First-principles data

Crystal	Space group	Method	V/N [A^3/atom]	experiment
O6 Ru1 Si2	P21	r2SCAN meta-GGA	11.9	-
α-In2Se3	R3m	r²SCAN+rVV10	29.7	volume = 27.25 Å³/atom (diffraction)
BaCrRuH6	Cc	r²SCANh	11.4	-
Zr2GeN4	Imma	r2SCAN meta-GGA	12.5	-
TiRu2O6	P21/c	r2SCAN meta-GGA	10.5	-
CrNb4S8	R3m	r²SCAN+rVV10	17.9	-
As2 Se1 Y2 Zn1	P3m1	r²SCAN+rVV10	23.8	-
Ca5MgMn2As2F10	R-3m	r²SCAN+U	15.5	-
Hf1 Ni2 O4	I41/amd	r²SCAN+U	10.1	-
Pd13 Te2	P-1	r2SCAN meta-GGA	15.8	-
In1 Mg4 P1 Se4	P3m1	r²SCAN+rVV10	21.4	-
Ca1 Cd1 O3 Te1 V1	P21	r2SCAN meta-GGA	20.4	-
Bi2 Ir1 Te5	P-1	r²SCAN+rVV10	32.2	-
Cs2Cu2Te7Se	P21	r²SCAN+rVV10	34.0	-
Co4 Cu11 Ni2	R-3m	r2SCAN meta-GGA	11.2	-
Fe1 Ga1 Mo2 Ni2 O8	Pmma	r²SCAN+U	11.0	-